Crystal; Space group; System; Functional; Remark; Result; observed
Nb5Si3; P63/mcm; -; r²SCAN; -; mean atomic volume 16.2 Å^3/atom; Nb5Si3 (I4/mcm): volume 15.91 Å³/atom (diffraction)
triclinic CoNi7Si8 (-111) surface; P-1; -; RPBE; on (−111), next to Ni and Si; "RPBE activation energy for N2 dissociation from the gas phase 2.34 eV; RPBE activation energy for N2* dissociation 2.64 eV; ETS for N2 dissociation in RPBE 2.341 eV; DFT-RPBE energy of side-by-side N2 dissociation products 0.57 eV"; -
Pb8Zr4Ti3GeO24; I4mm; -; r2SCANh; -; "theoretical band gap in the presence of spin-orbit coupling 3.19 eV; density 8.22 g/cm3; energy above the convex hull of competing phases 47 meV/atom"; -
monoclinic ordered Ga0.75Al0.25N; Pm; Fe substitutional on Al (Fe_Al); the study of a defect (r2SCAN, against HSE06's band edges); -; energy of formation of the defect with the Fermi energy at the gap centre, in the growth limit that favours it 1.47 eV; -
monoclinic O6Sc3Y; P2_1/m; -; G₀W₀@r2SCAN; -; theoretical Eg^G₀W₀ 4.90 eV; -
orthorhombic zirconium(IV) nitride; Pnma; H interstitial defect (H_i); r²SCAN; may include the filling of a band; H binding energy (one added atom) -0.73 eV; -
SrWN3; P21/c; -; r2SCAN+rVV10; -; "density 6.17 g/cm3; energy above the convex hull of competing phases 103 meV/atom; cohesive energy 5.76 eV/atom"; -
rhombohedral CrMg8O32Sc15; R-3m; -; PBE0; -; enthalpy of formation -3.39 eV/atom; -
cubic Al2LiRh (210) surface; Fm-3m; -; r2SCAN+rVV10; -; surface energy 1.80 J/m2; -
triclinic Ag8Hg3Se16Sn4W (001) surface; P1; -; r2SCAN+rVV10; -; surface energy 0.31 J/m2; -
tetragonal Al4Nb2Sc; I4/mmm; -; a learned potential, on slabs that it relaxed and DFT didn't; -; "weighted surface energy ⟨γ⟩ from the Wulff construction (slabs optimised with an ML potential, not with DFT) 2.11 J/m2; area fraction of the dominant facet family in the Wulff shape (MLIP-relaxed slabs, no DFT relaxation) 22 %; equilibrium morphology flatness from MLFF-optimised slabs without DFT re-optimisation 1.06; elongation of the Wulff construction from slabs optimized with a machine learning interatomic potential but not with DFT 1; sphericity of the equilibrium crystal shape from slabs relaxed with a machine-learning potential rather than DFT 0.98"; -
trigonal Mn2O6Tm; P-31m; -; r2SCAN+U; -; "shear modulus of elasticity 65 GPa; Young modulus 175 GPa"; -